Calculated properties

Crystal; Symmetry; Case; experiment; Theory; Result
tetragonal ordered In0.75Al0.25As; I-42m, No. 121; Te_As defect, 1 in 16; -; HSE06 hybrid DFT; "calculated largest spacing between adjacent energy levels near the Fermi level 0.793 eV; calculated E_gap (HOMO-LUMO) 0.000 eV"
cubic hafnium(IV) nitride; I-43d, No. 220; Zn_Hf defect, 8.33% Zn; undoped Hf3N4 (cubic (c-Hf3N4), I-43d): band gap = 1.8 eV; HSE06 hybrid DFT; "calculated largest spacing between adjacent energy levels near the Fermi level 2.136 eV; calculated E_gap (HOMO-LUMO) 0.000 eV"
tetradymite (Bi2Te2S); R-3m, No. 166; -; band gap = 0.22 eV (polycrystal, from the Seebeck coefficient against temperature); HSE06+D3(BJ); "calculated largest spacing between adjacent energy levels near the Fermi level 0.547 eV; calculated E_gap (HOMO-LUMO) 0.547 eV"
WZ indium phosphide; -; Mn_In defect, 1 in 18; InP (P63mc): band gap = 1.42 eV (nanostructure, 300 K, photoluminescence); DD-PBE0; "calculated largest spacing between adjacent energy levels near the Fermi level 0.713 eV; cell spin magnetic moment 4 μB; max. atomic spin moment m_s 3.965 μB"